Simulation summary

compound, symmetry, system, theory, remark, result, lab value
Mo2V2S7Se, Pm, -2% uniaxial strain along [001], PBE+D3(BJ), -, distance from V to its farthest first-shell neighbor 2.347 Å; ⟨ε⊥⟩ 0.115 %, -
hexagonal C1 Ge1, "P63/mmc, no. 194", input structure in space group P63/mmc, r2SCAN+D3(BJ), -, formation enthalpy 0.8 eV atom⁻¹, -
thorutite (ThTi2O6), -, +1% axial strain in the [001] direction, DFT (r2SCAN), -, mean atomic volume 13 Å3/atom, unstrained ThTi2O6 (C2/m): volume 12.84 Å³/atom (diffraction)
cubic O2 Ti1, "Fd-3m, no. 227", -, DFT (PBEsol), -, static dielectric constant 7, "O2 Ti1 (rutile, P42/mnm): static permittivity 173 (single crystal, along the principal crystal axis)"
VSnS2Se2, P3m1, -, DFT (LDA), -, electronic density of states near the Fermi level (within about 0.2 eV) 0.409 states/eV per atom; spin polarisation in the vicinity of the Fermi level 68.76 %; largest single-site spin moment (m_max) 1.063 μB, -
hexagonal Co7 Sn4, "P-6m2, no. 187", -, PET-OMat-S (machine-learned potential), -, incompressibility 130 GPa, -
WMoS3Se, P3m1, -, optB88-vdW, -, computed energy gap 0.6 eV, -
monoclinic ordered W0.5Mo0.5O3, "P21, no. 4", -, PET-OMAD-S (machine-learned potential), -, incompressibility 64 GPa, -
rhombohedral Al2 O6 Sr1 Ti1, "R32, no. 155", -, rSCAN, doubtful: it includes the strain energy of another functional's geometry, formation enthalpy -3.1 eV atom⁻¹, -
antiperovskite Fe3RhN, Pm-3m, -0.5% biaxial strain in the (001) plane, DFT (LDA), -, electronic density of states near the Fermi level (within about 0.2 eV) 1.169 states/eV per atom; spin polarisation in the vicinity of the Fermi level -17.18 %; largest single-site spin moment (m_max) 2.374 μB, -
ScGa2Al2N5, C2/m, -, DFT (PBE), -, mean bond length between the Ga site and its 6 nearest neighbours 2.137 Å, -
Pt2SeTe, -, "sheet, on the lattice of Pt2STe", PBE+SOC, -, computed energy gap 0.0 eV, -
trigonal ordered AlP0.5As0.5, "P3m1, no. 156", +3% axial strain in the [0001] direction, GFN1-xTB (tight binding), -, "energy difference ΔE with respect to the unstrained lattice 6.484 meV atom⁻¹; σ (uniaxial, tension positive) 3.203 GPa", -
ZrTa2W2Cr, C2/m, -, PET-OMat-S (machine-learned potential), -, incompressibility 208 GPa, -
atokite (Pd3Sn), -, -, PW91, -, mean atomic volume 17 Å3/atom, volume 15.71 Å³/atom (diffraction)
monoclinic ordered K0.5Na0.5HO, "Pm, no. 6", -, DFT (PBEsol), -, formation enthalpy -1.3 eV atom⁻¹, -
monoclinic Au1 In1 S2, "C2/m, no. 12", -, MACE-MPA-0 (machine-learned potential), -, lowest q = 0 optical phonon frequency ν_opt (minus sign if imaginary) -100.5 cm⁻¹, -
hexagonal S3 W1, "P6/mmm, no. 191", -, DFT (LDA), doubtful, ΔE relative to P4/nmm -18.74 meV atom⁻¹, -
orthorhombic Bi1 I1 O2 Sr1, "Cmcm, no. 63", "+1% (010) biaxial strain, out-of-plane dimension fixed", DFT (PBE), -, computed energy gap 2.9 eV, -
trigonal ordered Ta1.5Nb1.5VN4, "P3m1, no. 156", "(0001) biaxial strain, ε = -2.4%", DFT (PBEsol), -, lattice parameter a 2.820 Å; unit cell dimension c 22.64 Å; crystallographic density Dx 11.03 g/cc; ⟨dNN⟩ 2.143 Å; smallest first-neighbour distance of nitrogen 2.074 Å; distance from N to its farthest first-shell neighbor 2.188 Å, -
trigonal Pb1 S6 Zn5, "P3m1, no. 156", -, DFT (PBE), -, computed Eg^dir 1.283 eV, -
cubic Ce3 Tl1, "Pm-3m, no. 221", "+3% (001) biaxial strain, out-of-plane dimension fixed", DFT (r2SCAN), doubtful, "energy difference ΔE with respect to the unstrained lattice 11.68 meV atom⁻¹; average in-plane normal stress (+ tensile, − compressive) 2.723 GPa", -
rhombohedral ordered Mg0.5Zn0.5O, "R3m, no. 160", under 8 GPa pressure, DFT (PBEsol), -, electron effective mass m* 0.26 m0, -
monoclinic Al1 Ga1 O3, "Cm, no. 8", "+2% (100) biaxial strain, out-of-plane dimension fixed", DFT (PBE), doubtful, energy difference ΔE with respect to the unstrained lattice 9.421 meV atom⁻¹, -
CdZn3SSe3, R3m, -2% uniaxial strain along [1-100], DFT (PBEsol), -, computed Eg^dir 0.975 eV, -
CSi9, Cm, -3.6% uniaxial strain along [001], SevenNet-0 (machine-learned potential), -, mean atomic volume 18 Å3/atom, -
tetragonal Al1 As2 In6 P5, "I4mm, no. 107", -, PET-OMAD-S (machine-learned potential), -, Hill-averaged shear modulus GH 28.14 GPa; VRH Young's modulus 73.81 GPa; C11 124.3 GPa; C12 70.38 GPa; C13 39.94 GPa; C33 73.68 GPa, -
tetragonal Ag1 Co2 Pd2 Si5, "P4mm, no. 99", -, DFT (r2SCAN), -, formation enthalpy -0.1 eV atom⁻¹, -
Ag2PdAl, F-43m, -, DFT (PBEsol), -, crystallographic density Dx 9.370 g/cc; ⟨dNN⟩ 2.719 Å; lattice parameter a 6.278 Å; mean bond length between the Ag site and its 8 nearest neighbours 2.719 Å, -
monoclinic ordered Ge0.25Si0.75O2, "P2/m, no. 10", -, DFT (PBE), -, lattice parameter a 4.291 Å; b 2.747 Å; unit cell dimension c 8.607 Å; crystallographic density Dx 4.663 g/cc; ⟨dNN⟩ 1.803 Å; conventional unit-cell parameter β 90.29 deg, -
InAlP2, P-4m2, +1% biaxial strain in the (001) plane, GFN1-xTB (tight binding), -, mean atomic volume 24 Å3/atom, -
L12 TiPd3, -, -, PET-OMat-S (machine-learned potential), -, mean atomic volume 15 Å3/atom, volume 13.94 Å³/atom (diffraction)